DFT results

Formula & Space group & Case & experiment & Method & Remark & Volume [Å³/atom] \\
\hline
Pd2HfIn & Fm-3m & - & - & r2SCANh & - & 17 \\
Yb (ytterbium) & Fm-3m, #225 & - & Yb (P63/mmc): volume = 41.63 Å³/atom (diffraction) & DFT-LDA & - & 30 \\
CrB-type HfPt & - & - & HfPt (Pm-3m): volume = 16.85 Å³/atom (diffraction) & B3LYP & - & 19 \\
Li₂ZrF₆ (lithium hexafluorozirconate) & P-31m, #162 & - & volume = 11.12 Å³/atom (diffraction) & hybrid DFT (HSE06) & - & 11 \\
C15 LuFe2 & Fd-3m & - & - & r2SCANh & - & 16 \\
NaSi3BO8 & P-1 & - & volume = 11.33 Å³/atom (diffraction) & B3LYP & - & 12 \\
Mo₂BC (molybdenum borocarbide) & Cmcm, #63 & - & - & revPBE+D3 & - & 10 \\
NaCl-type ytterbium telluride & - & - & volume = 32.31 Å³/atom (diffraction) & r2SCAN+rVV10 & - & 30 \\
CaSiN2 & Pbca & - & volume = 12.11 Å³/atom (150 K, diffraction) & BEEF-vdW & - & 12 \\
Cs₂HgSe₂ & Pbam, #55 & - & volume = 39.83 Å³/atom (100 K, diffraction) & r2SCAN+D4 & - & 41 \\
KEuPSe₄ & P2₁/m, #11 & - & volume = 29.30 Å³/atom (173 K, diffraction) & r2SCAN+rVV10 & - & 28 \\
CaF₂ (calcium fluoride) & Fm-3m, #225 & - & volume = 13.59 Å³/atom (diffraction) & r2SCAN+rVV10 & - & 13 \\
Pb₅Ge₃O₁₁ (lead germanate) & P3, #143 & - & volume = 16.95 Å³/atom (298 K, diffraction) & DFT (PBE) & - & 18 \\
CrCl₂ (chromium(II) chloride) & Pnnm, #58 & - & volume = 23.00 Å³/atom (diffraction) & LAK & - & 24 \\
K₃Ta₂AsS₁₁ & Cc, #9 & - & volume = 24.22 Å³/atom (100 K, diffraction) & DFT (r2SCAN) & - & 25 \\
anatase (titanium dioxide) & - & - & volume = 11.35 Å³/atom (298 K, diffraction) & RPBE & - & 12 \\
O3-LiVO₂ & - & - & - & AM05 & - & 8 \\
cubic barium fluoride & Fm-3m, #225 & - & volume = 19.86 Å³/atom (diffraction) & r2SCAN+rVV10 & - & 20 \\
Dy-211 (BaDy₂CuO₅) & - & - & volume = 13.73 Å³/atom (diffraction) & r2SCAN0 & - & 13 \\
SrFe₂As₂ (Sr-122) & I4/mmm, #139 & - & volume = 19.04 Å³/atom (diffraction) & RPBE & - & 20 \\
B2 cesium chloride & - & geometry optimized at the r²SCAN+rVV10 level & volume = 34.84 Å³/atom (diffraction) & AFQMC & in a supercell of 4 atoms, carried to the infinite crystal by the RPA & 34 \\
NdAlGe & I41md & - & - & r2SCAN+rVV10 & - & 22 \\
CdCl2-type cobalt chloride & - & - & volume = 21.09 Å³/atom (diffraction) & optB86b-vdW & - & 20 \\
SrMn₂As₂ & P-3m1, #164 & - & - & vdW-DF2 & - & 24 \\